La<sub>4</sub>Bi<sub>2</sub>O<sub>6</sub>(SO<sub>4</sub>)Se<sub>2</sub> (Pc, no. 7) / DFT (r2SCAN) / atomic volume 18.1 Å^3/atom
magnesium ruthenium germanide Mg<sub>2</sub>Ru<sub>2</sub>Ge (I4/mmm, no. 139) / DFT (r2SCAN) / atomic volume 15.7 Å^3/atom
RbBF<sub>4</sub> (rubidium tetrafluoroborate) (Imm2, no. 44) / DFT (r2SCAN) / atomic volume 16.4 Å^3/atom; vs measured: RbBF4 (Pnma): volume 15.61 Å³/atom (diffraction)
lithium actinium bismuth telluride LiAcBi<sub>2</sub>Te (P4/nmm, no. 129) / DFT (LDA) / atomic volume 29.0 Å^3/atom
Ba<sub>2</sub>Cd<sub>2</sub>SbAs<sub>2</sub> (C2/m, no. 12) / r2SCAN+rVV10 / atomic volume 30.4 Å^3/atom
Ba-Pt compound Ba<sub>4</sub>Pt (Im-3m, no. 229) / DFT (r2SCAN) / atomic volume 45.5 Å^3/atom
CaRh6Be3B (P-6m2) / DFT (PBE) / atomic volume 12.8 Å^3/atom
CaYB<sub>4</sub>C<sub>4</sub> (P4/m, no. 83) / DFT (PBEsol) / atomic volume 10.2 Å^3/atom
Ca-In-Sn compound CaIn<sub>2</sub>Sn<sub>2</sub> (Cmmm, no. 65) / DFT (PBE) / atomic volume 27.2 Å^3/atom
RbVTeO<sub>6</sub> (P1, no. 1) / DFT (r2SCAN) / atomic volume 14.1 Å^3/atom
Ca(OH)F (Pmn21) / hybrid DFT (HSE06) / atomic volume 12.3 Å^3/atom
Mg-Pd-Al compound MgPdAl (P-62m, no. 189) / DFT (r2SCAN) / atomic volume 16.2 Å^3/atom